1. AuTi2 (space group I4/mmm), at p = 1.5 GPa: DFT (PBEsol) Fermi velocity averaged over the Fermi surface 3.831 10⁵ m/s
2. Bi2PbPt4Sb (space group Pmm2): SevenNet-l3i5 (machine-learned potential) lowest optical phonon frequency at Γ (imaginary shown as negative) 29.84 cm-1
3. CsAsF6 (space group R-3): PBE0 theoretical direct band gap 8.052 eV
4. MnFeNi2 (space group P4/mmm), -3% biaxial strain in the (001) plane: MACE-MPA-0 (machine-learned potential) average volume per atom 11.1 Å³ per atom
5. IrRuGeSi (space group P4mm), under biaxial strain of +1% in the (001) plane: DFT (PBEsol) average volume per atom 13.5 Å³ per atom
6. ordered EuHg0.5Cd0.5 (space group Fm-3m): DFT (PBE) net magnetic moment μ 3.53 Bohr magnetons per atom
7. CsCl-type MoTa, under biaxial strain of +1.5% in the (111) plane: revPBE average volume per atom 17.3 Å³ per atom
8. Au2O3 (space group Fdd2), ε_[001] = +2.4%, uniaxial: AM05 average volume per atom 13.2 Å³ per atom; vs measured: unstrained Au2O3 (Fdd2): volume 12.95 Å³/atom (diffraction)
9. Sn3ZnO4 (space group Pmm2): PBE+D3 hole conductivity effective mass (directional harmonic mean) 0.713 m_e
10. ordered Hf0.75Ti0.25Se2, 2D form, uniaxially strained in-plane by +0.5%, normal to a shortest lattice vector: rev-vdW-DF2 EA 5.38 eV
11. ω-Ta (space group P6/mmm): rVV10 density of states N(E) averaged over approximately EF ± 0.2 eV 1.103 states/eV per atom, Fermi velocity averaged over the Fermi surface 4.450 10⁵ m/s
12. In2Al2PAs3 (space group R3m), -0.8% biaxial strain in the (11-20) plane: r2SCAN meta-GGA average volume per atom 19.9 Å³ per atom
13. SnTiS4 (space group P-3m1), under biaxial strain of +2.4% in the (0001) plane: PBE+D3(BJ) average volume per atom 21.1 Å³ per atom
14. ordered Cd0.5Zn0.5Ga2O4 (space group F-43m), ε_[110] = +1.2%, uniaxial: GFN1-xTB (tight binding) strain energy 0.469 meV/atom, longitudinal stress in uniaxial tension (+) or compression (−) 0.988 GPa
15. BiCsF4 (space group R-3m), sheared by +1.5% between the [0001] and [1-100] axes: DFT-LDA theoretical band-gap energy 4.37 eV
16. ScTlS2 (space group P6_3/mmc): DFT (PBEsol) (remark: without LO-TO splitting) highest-frequency Γ mode without LO–TO splitting 360 cm-1
17. LuScGa6N8 (space group C2/m): PET-OMat-S (machine-learned potential) formation enthalpy -0.47 eV atom⁻¹
18. Sn2OF2 (space group C2/m), -0.8% biaxial strain in the (100) plane: rev-vdW-DF2 (remark: doubtful: the cell may not be fully relaxed) strain energy 0.611 meV/atom, ⟨σ∥⟩ (tension positive) -0.361 GPa
19. Al3Ga3NP5 (space group Cm), ε_[010] = +2%, uniaxial: GFN1-xTB (tight binding) average volume per atom 20.6 Å³ per atom
20. GeSn2N4 (space group Pm), at p = 2 GPa: DFT (PBEsol) electron effective mass m* 0.15 m_e
21. Hg3Mg3Se5S (space group Cm), under biaxial strain of +1% in the (001) plane: PET-OMat-S (machine-learned potential) strain energy 1.385 meV/atom, ⟨σ∥⟩ (tension positive) 0.788 GPa
22. LaBiFe2O6 (space group R3): r2SCAN meta-GGA unit-cell parameter a 5.605 Å, c-axis length 13.70 Å, crystallographic density Dx 7.429 g/cm³, mean nearest-neighbor separation 2.050 Å, minimum first-shell coordination distance d_min of Bi 2.332 Å, d_max from Bi to its first coordination shell 2.426 Å
23. W2CsS6 (space group Fd-3m): PET-MAD-S 1.6 (machine-learned potential) incompressibility 76 GPa
24. α-NaAlO2 (space group R-3m): GW (G0W0 from PBE) theoretical direct band gap 7.333 eV
25. TaHfC2 (space group P2/m), +3.6% strain along the [100] axis, no transverse cell relaxation: r2SCAN meta-GGA density of states N(E) averaged over approximately EF ± 0.4 eV 0.252 states/eV per atom
26. NbSnH4 (space group R-3m): r2SCAN meta-GGA density of states N(E) averaged over approximately EF ± 0.2 eV 0.401 states/eV per atom
27. ordered Ge0.4Si0.6 (space group Cm), at p = 3 GPa: GLLB-SC theoretical band-gap energy 0.83 eV
28. Al12Mo (space group Im-3), -3% strain along the [111] axis, no transverse cell relaxation: DFT (PBEsol) mean nearest-neighbor separation 2.692 Å, minimum first-shell coordination distance d_min of Al 2.677 Å, d_max from Al to its first coordination shell 2.900 Å
29. LiNiO2 (space group P4/mmm): CHGNet 0.3.0 (machine-learned potential) G_Hill 37.76 GPa, E_Hill 102.1 GPa, single-crystal elastic constant C11 180.1 GPa, single-crystal elastic constant C12 93.39 GPa, single-crystal elastic constant C13 64.75 GPa, single-crystal elastic constant C33 230.3 GPa
30. Ge2Sb2STe4 (space group R3m): r2SCAN+rVV10 electron effective mass m* 0.23 m_e
31. Ba3Ti3O8 (space group C2/m), -1% uniaxial strain along [100]: PET-OMat-S (machine-learned potential) strain energy 0.826 meV/atom, longitudinal stress in uniaxial tension (+) or compression (−) -1.849 GPa
32. cubic HfO2 (space group Fm-3m): PET-MAD-S 1.6 (machine-learned potential) lowest optical phonon frequency at Γ (imaginary shown as negative) 227.8 cm-1